Calculated properties

Within HSE06 hybrid DFT, SrZrO3 (space group Pnma) (on the r2SCAN structure) is found to have a theoretical energy gap of 5.3 eV.
Within HSE06 hybrid DFT, scheelite-type KIO<sub>4</sub> is found to have a mean atomic volume of 18 Å3/atom. As measured, it has a volume of 17.49 Å³/atom (diffraction).
Within r2SCAN+D3, tetragonal LaC2 (space group I4/mmm) is found to have a mean atomic volume of 17 Å3/atom. Measurements on it find a volume of 16.95 Å³/atom (diffraction).
LaPd2As2 (space group I4/mmm) was studied in r2SCAN+D4, where its formation energy from the elements equals -1.0 eV/atom.
Within r2SCANh, Na2ZnSn2S6 (space group Fdd2) (on the r2SCAN+rVV10 structure) is found to have a theoretical energy gap of 2.8 eV. When it is measured, the band gap is 2.71 eV (orthorhombic).
tremolite (Ca<sub>2</sub>Mg<sub>5</sub>Si<sub>8</sub>O<sub>22</sub>(OH)<sub>2</sub>) (lattice parameters and atomic positions from r2SCAN+rVV10) was studied in r2SCAN meta-GGA (remark: of the electrons alone, at long wavelengths), where its RI equals 1.63 and its birefringence equals 0.0303. Measurements on it find a refractive index of 1.622 (tremolite, single crystal, at 589 nm, mean of principal indices) and a size of the birefringence of 0.027 (tremolite).
Within BLYP, Ca<sub>3</sub>Cr<sub>2</sub>Si<sub>3</sub>O<sub>12</sub> garnet is found to have a cell parameter a of 12.213 Å. Measurements on it find a = 12.05 Å (garnet).
cubic Fe<sub>3</sub>O<sub>4</sub> was studied in PBE+U (remark: the highest polar mode's), where its TO phonon frequency at Γ equals 622 cm^-1.
C14 Laves phase HfMn<sub>2</sub> was studied in BEEF-vdW, where its mean atomic volume equals 15 Å3/atom. Measurements on HfMn2 (P63/mmc) find a volume of 14.79 Å³/atom (diffraction).
enargite-type Cu<sub>3</sub>PS<sub>4</sub> was studied in BEEF-vdW, where its cell parameter a equals 7.349 Å, its unit-cell edge length b equals 6.400 Å and its c-axis length equals 6.140 Å. In the lab, it shows a = 7.289, b = 6.334, c = 6.083 Å (single crystal, 296 K, single-crystal XRD, on the paper's own axes).
Within DFT (PBEsol), shandite-type Co<sub>3</sub>Sn<sub>2</sub>S<sub>2</sub> is found to have a net magnetic moment μ of 0.1 μB/atom. When it is measured, the saturation moment per atom is 0.13 μB (shandite).
KYbW<sub>2</sub>O<sub>8</sub> (space group C2/c, No. 15) was studied in BLYP, where its cell parameter a equals 11.133 Å, its unit-cell edge length b equals 10.561 Å, its c-axis length equals 7.724 Å and its β equals 131.94 degrees.